orthorhombic SiSe2 [Ibam] | HSE06+D3 | calculated largest energy gap near the Fermi level: 2.961 eV | calculated HOMO-LUMO energy gap ΔE<sub>HL</sub>: 2.961 eV [experimental value: SiSe2 (phase not stated): band gap 2.4 eV]
triclinic ZnIn<sub>2</sub>SSe<sub>3</sub> [No. 1], neutral S vacancy defect (Vac<sub>S</sub>), 35-atom host supercell | HSE06 | calculated largest energy gap near the Fermi level: 2.230 eV | calculated HOMO-LUMO energy gap ΔE<sub>HL</sub>: 2.230 eV
monoclinic Mg<sub>3</sub>Cd<sub>2</sub>Zn<sub>2</sub>O<sub>7</sub> [No. 8] | HISS | calculated largest energy gap near the Fermi level: 3.211 eV | calculated HOMO-LUMO energy gap ΔE<sub>HL</sub>: 3.211 eV
rhombohedral Cd<sub>5</sub>Zn<sub>2</sub>S<sub>6</sub>Se [No. 160] | HSE06 | calculated largest energy gap near the Fermi level: 2.154 eV | calculated HOMO-LUMO energy gap ΔE<sub>HL</sub>: 2.154 eV
Zn3In2Ge3N8 [Pm], As substituting for N (site 2 of 8), 1 in 16 | HSE06 | calculated largest energy gap near the Fermi level: 1.124 eV | calculated HOMO-LUMO energy gap ΔE<sub>HL</sub>: 1.124 eV
zinc-blende CdS [F-43m], Ir substituting for Cd, 1 in 16 | r2SCAN-L | calculated largest energy gap near the Fermi level: 0.460 eV | calculated HOMO-LUMO energy gap ΔE<sub>HL</sub>: 0.460 eV [experimental value: undoped CdS (sphalerite, F-43m): band gap 2.42 eV (298 K)]
trigonal Cd<sub>5</sub>ZnSe<sub>5</sub>Te [No. 143] | DD-r2SCANH | calculated largest energy gap near the Fermi level: 1.933 eV | calculated HOMO-LUMO energy gap ΔE<sub>HL</sub>: 1.933 eV
cubic Fr<sub>2</sub>ScInBr<sub>6</sub> [No. 225] | HSE06 | calculated largest energy gap near the Fermi level: 3.473 eV | calculated HOMO-LUMO energy gap ΔE<sub>HL</sub>: 3.473 eV
orthorhombic ordered Mg<sub>1.5</sub>Cd<sub>0.5</sub>SnO<sub>4</sub> [No. 44] | EV93 | calculated largest energy gap near the Fermi level: 2.581 eV | calculated HOMO-LUMO energy gap ΔE<sub>HL</sub>: 2.581 eV
monoclinic Zr<sub>2</sub>NiS<sub>4</sub> [No. 8] | HSE06 | calculated largest energy gap near the Fermi level: 0.809 eV | calculated HOMO-LUMO energy gap ΔE<sub>HL</sub>: 0.809 eV
GaP [R-3m], neutral H interstitial, 28-atom cell | MS2 | calculated largest energy gap near the Fermi level: 1.021 eV | calculated HOMO-LUMO energy gap ΔE<sub>HL</sub>: 0.000 eV [experimental value: undoped GaP (F-43m): band gap 2.26 eV (300 K)]
trigonal BaGeOsO<sub>6</sub> [No. 149] | PBE0 (remark: doubtful) | calculated largest energy gap near the Fermi level: 2.199 eV
monoclinic In<sub>3</sub>GaAl<sub>2</sub>As<sub>6</sub> [No. 8], neutral As vacancy defect (Vac<sub>As</sub>) (next to 2 Ga and 2 In), 36-atom host supercell | OFR2 | calculated largest energy gap near the Fermi level: 0.471 eV | calculated HOMO-LUMO energy gap ΔE<sub>HL</sub>: 0.000 eV
monoclinic Rb<sub>3</sub>FeO<sub>3</sub> [No. 12], In on the Fe site (In<sub>Fe</sub>), 1-in-4 replacement | vdW-DF-cx | calculated largest energy gap near the Fermi level: 0.883 eV | calculated HOMO-LUMO energy gap ΔE<sub>HL</sub>: 0.883 eV
Cd7ZnSe5Te3 [P3m1], P substituting for Se (site 3 of 5), 1 in 15 | r2SCAN (remark: doubtful) | calculated largest energy gap near the Fermi level: 0.513 eV
rhombohedral HgB<sub>2</sub>SnO<sub>6</sub> [No. 148], neutral O vacancy defect (Vac<sub>O</sub>), 40-atom host supercell | GW (G₀W₀@r2SCAN) | calculated largest energy gap near the Fermi level: 3.453 eV | calculated HOMO-LUMO energy gap ΔE<sub>HL</sub>: 3.453 eV